Pb3Zn4Te7 in Cm was studied in SevenNet-l3i5 (machine-learned potential) (remark: without LO-TO splitting), where its highest phonon wavenumber at q = 0 (without LO–TO splitting) equals 174 1/cm.
Within LDA+U, ordered Zr₀.₅Ti₀.₅O₂ in I4₁md (at a pressure of 6 GPa) is found to have an effective mass of electrons of 1.01 m_0.
Within DFT-r2SCAN, Ni₂PdCu₆Sn₃ in Imm2 (at a pressure of 20 GPa) is found to have an atomic volume of 12.5 Å3/atom.
Ni₃Au₂AgSn₂ in Amm2 was studied in DFT-PBEsol, where its atomic volume equals 15.5 Å3/atom.
Within r²SCAN+D3(BJ), SbO₂IF₈ in P2₁/c (remark: doubtful) is found to have a lattice parameter along the a axis of 5.522 Å, a unit cell dimension b of 9.799 Å and a c-axis lattice parameter of 12.35 Å. Measurements on it find a = 5.72, b = 9.96, c = 12.56 Å (single crystal, single-crystal X-ray diffraction, on the paper's own axes).
Sr₃Al₃Si₂SbO₁₄ in P321 (+0.75% (0001) biaxial strain) was studied in DFT-r2SCAN, where its atomic volume equals 12.9 Å3/atom.
Within DFT-r2SCAN, Hf₃VN in Pm3̄m is found to have a DOS near EF (about ±0.2 eV) of 0.689 states/eV per atom.
MoTiCSi in R3m was studied in DFT-PBEsol, where its atomic volume equals 12.8 Å3/atom.
Within DFT-r2SCAN, Nb₅WMn₄ in P4/mmm is found to have a DOS near EF (about ±0.2 eV) of 0.518 states/eV per atom.
MnHg₃Se₄ in P4̄3m (spin polarization neglected) was studied in DFT-PBEsol, where its lattice parameter along the a axis equals 5.997 Å, its crystal density equals 7.490 g/cc and its mean nearest-neighbour distance equals 2.419 Å.
CrMn₂Al₅ in I4/mmm was studied in DFT-PBEsol, where its magnetic moment equals 0.74 μ_B/atom.
ScNbO₄ (scandium niobate) in Cmmm was studied in DFT-PBEsol, where its enthalpy of formation equals -3.14 eV atom⁻¹.
Within OFR2, Li₈Sn in I4/mmm (remark: doubtful: the cell isn't fully relaxed) is found to have a theoretical band gap Eg of 0.00 eV.
Within DFT-HSE06, SrCaPd₂Al₄Si₂ in C2 is found to have an enthalpy of formation of -0.63 eV atom⁻¹.
MgAuSb in F4̄3m (ε_biax = +2% in the (001) plane, all other strains zero) was studied in DFT-PBEsol, where its lowest zone-center optical phonon frequency (negative if imaginary) equals 111.6 1/cm.
Within PBE0, Pb₅BeS₃Se₃ in P3m1 (keeping the Hg₅BeS₃Se₃ lattice) is found to have a theoretical band gap Eg of 1.61 eV.
Ti₉In₂GaN₃ in P3̄m1 was studied in DFT-PBEsol, where its reflectivity at 589 nm equals 55.21 %, its refractive index at a wavelength of 589 nm equals 4.650, its extinction coefficient at 589 nm equals 3.100, its refractive index at a wavelength of 193 nm equals 1.181 and its extinction coefficient at 193 nm equals 2.373.
Within MACE-MPA-0 (machine-learned potential), RuNi₂Al₃ in P3̄m1 (+0.75% (112̄0) biaxial strain) is found to have an atomic volume of 12.8 Å3/atom.
Within MACE-MPA-0 (machine-learned potential), Pb₃HgSnS₅ in R3m is found to have an enthalpy of formation of -0.39 eV atom⁻¹.
Bi₇PS₁₂ in Pm was studied in SevenNet-0+D3(BJ) (machine-learned potential), where its atomic volume equals 23.9 Å3/atom.
Within DFT-PBEsol, WAs in Pnma (+2% (001) biaxial strain) is found to have an atomic volume of 16.3 Å3/atom.
Within DFT-PBEsol, Mn₃Al₅ in Cmmm is found to have a DOS near EF (about ±0.4 eV) of 0.549 states/eV per atom and a highest spin magnetic moment among all atomic sites of 2.378 Bohr magnetons.
Within SG4, RbY₂TlSe₄ in P6̄m2 is found to have an effective mass of electrons of 0.64 m_0.
Within DFT (LDA), CrNi₃Al₂ in Cmmm (ferromagnetic alignment) is found to have a highest spin magnetic moment among all atomic sites of 2.235 Bohr magnetons.
Sb₅Ga₂P₆As in R3m (keeping the In₅Ga₂P₆As lattice) was studied in DFT-PBEsol, where its DOS near EF (about ±0.4 eV) equals 0.382 states/eV per atom.
Within r²SCAN+rVV10, NiAg₃O₆ in Cmmm is found to have an atomic volume of 12.2 Å3/atom.
ordered W₀.₅Mo₀.₅ in Fd3̄m was studied in OFR2 (remark: doubtful), where its Fermi velocity averaged over the Fermi surface equals 4.796 10⁵ m/s.
Within HSE06+D3, YSeCl in Pmmn (keeping the YSCl lattice) is found to have a theoretical Eg^dir of 3.043 eV.
Within DFT-HSE06, ordered Hf₀.₇₅Zr₀.₂₅O₂ in P1̄ is found to have an enthalpy of formation of -3.60 eV atom⁻¹.
Within PET-OMat-S (machine-learned potential), CoMnS₃ in P2₁/m (remark: without LO-TO splitting) is found to have a highest phonon wavenumber at q = 0 (without LO–TO splitting) of 366 1/cm.
Within GFN1-xTB (tight binding), rock-salt indium nitride is found to have a structural energy difference relative to the R3m form of 131.3 meV atom⁻¹.
Within DFT-r2SCAN, Mn2Ir3Ge in P-3m1 (at 6 GPa) is found to have a theoretical band gap Eg of 0.00 eV.